First-principles data

PBEsol predicts that Ru3Si in P4/mmm has a formation energy of -0.28 eV per atom.
r2SCAN gives Y2TeSeF2 in C2/m ((010)-plane biaxial strain: +1%, cell clamped out of plane) (remark: doubtful) a static dielectric constant of 19.8.
HSE06 predicts that In2Al4P3Sb3 in P3m1 has a volume of 26.4 Å³ per atom.
When unstrained SiC (6-layer polytype, P63mc) is measured, the volume is 10.36 Å³/atom (diffraction). r2SCAN gives 6H-SiC in P63mc (+1% biaxial strain in the (11-20) plane) a volume of 10.5 Å³ per atom.
AM05 predicts that InGa3PBi3 in Pmm2 has a formation energy of 0.03 eV per atom.
PET-MAD-S 1.6 (machine-learned potential) gives V2MoN3 in R32 a bulk modulus of 292 GPa.
rVV10 predicts that Sn2AsPS6 in R3 has a mean electron effective mass of 0.41 electron masses.
r2SCAN predicts that In5AlP4Sb2 in P3m1 (uniaxial strain ε = +0.75% along [1-100]) has an energy relative to the unstrained cell of 0.201 meV/atom and a uniaxial stress, positive in tension of 0.455 GPa.
HSE06 predicts that LaTi2PdRh in I4mm has a density of states within about 0.2 eV of the Fermi level of 0.677 states/eV per atom, a shear modulus (Hill average) of 34.27 GPa, a Young's modulus (Hill average) of 93.27 GPa, an elastic constant C11 of 184.4 GPa, an elastic constant C12 of 83.44 GPa and an elastic constant C13 of 84.57 GPa.
HSE06 gives La3CuN in P4/mmm (remark: doubtful) a density of states within about 0.2 eV of the Fermi level of 0.679 states/eV per atom.
optB86b-vdW predicts that Pb3SnS4 in Amm2 ((001) biaxial strain, ε = -0.8%) has an energy relative to the unstrained cell of 1.466 meV/atom and a mean in-plane stress, positive in tension of -1.136 GPa.
HSE06 predicts that CaTaIr2Al in I-4m2 (at the lattice parameters of CaZrIr2Al) has a calculated band gap of 0.00 eV.
PBEsol predicts that B6PAs3Sb2 in P3m1 has a formation energy of 0.12 eV per atom.
r2SCAN predicts that Zr2MoAg in P4/mmm has a density of 8.249 g/cm³, a mean distance to the nearest neighbour of 2.897 Å, a lattice constant a of 3.399 Å, a lattice constant c of 6.732 Å and a mean distance from the Ag site to its 14 nearest neighbours of 3.174 Å.
PBEsol gives HfTiRuN3 in I4mm a lowest optical phonon at the zone centre (negative if imaginary) of -91.92 cm⁻¹.
PBEsol gives RuAgBi2O6 in R3 a lattice constant a of 5.765 Å, a lattice constant c of 14.39 Å, a density of 8.697 g/cm³ and a mean distance to the nearest neighbour of 2.062 Å.
LDA predicts that Ba2Au2In in Immm has a density of states within about 0.2 eV of the Fermi level of 0.692 states/eV per atom.
GFN1-xTB (tight binding) predicts that CTiV in P3m1 (superlattice period 1 + 1) (remark: doubtful: the cell is unstable against strain in DFT) has a shear modulus (Hill average) of 79.88 GPa, a Young's modulus (Hill average) of 206.0 GPa, a Poisson's ratio (Hill average) of 0.290, a longitudinal speed of sound in a polycrystal of 7.047 km/s, a transverse speed of sound in a polycrystal of 3.835 km/s and an elastic Debye temperature of 567.7 K.
PET-OMAD-S (machine-learned potential) gives B11 TiAu in P4/nmm (remark: without LO-TO splitting) a highest zone-center phonon frequency of 281 cm⁻¹.
HSE06 gives LiBaAs in P63/mmc (remark: doubtful: it includes the strain energy of another functional's geometry) a formation energy of -1.14 eV per atom.
PBEsol+SOC gives MgRh2NiC in P4/mmm a calculated band gap of 0.00 eV.
r2SCAN gives ordered Hg0.2Cd0.6Zn0.2Te in R3m a lowest optical phonon at the zone centre (negative if imaginary) of 18.02 cm⁻¹, a mean lattice thermal conductivity at 300 K of 1.736 W/(m K), a lattice thermal conductivity across the c axis at 300 K of 1.998 W/(m K) and a mean lattice thermal conductivity at 300 K with a single isotope of each element of 1.753 W/(m K).
r2SCAN gives Sc2InN3 in Immm (at a pressure of 15 GPa) a longest distance from Sc to its first shell of neighbours of 2.236 Å and a change in volume of -6.260 %.
HSE06 gives Ti3Zn2In in P4/mmm (remark: without LO-TO splitting) a highest zone-center phonon frequency of 233 cm⁻¹.
PET-OMat-S (machine-learned potential) gives NbPdZn2 in P4/mmm (remark: without LO-TO splitting) a highest zone-center phonon frequency of 214 cm⁻¹.
PBEsol gives In6N3PAs2 in P31m (at a pressure of 4 GPa) (remark: without LO-TO splitting) a highest zone-center phonon frequency of 512 cm⁻¹.
LDA gives filled beta-cristobalite-type CsTaN2 a Poisson's ratio (Hill average) of 0.373, a longitudinal speed of sound in a polycrystal of 4.875 km/s, a transverse speed of sound in a polycrystal of 2.193 km/s and an elastic Debye temperature of 265.1 K.
r2SCAN0 gives Al2STeSe in Cc (remark: doubtful: it includes the strain energy of another functional's geometry) an energy of mixing from Al2SSe2 and Al2STe2 in the Imm2 structure of 10.95 meV/atom.
optB88-vdW predicts that VTa2 in P-3m1 has a volume of 16.7 Å³ per atom.
PBEsol gives Cs2HfSe3 in Cmcm a calculated band gap of 1.43 eV.
HSE06 gives TlGa3Al2Sb6 in P3m1 a calculated band gap of 0.23 eV.
HSE06 gives SnTi3C2Ge2 in Pmm2 a volume of 18.2 Å³ per atom.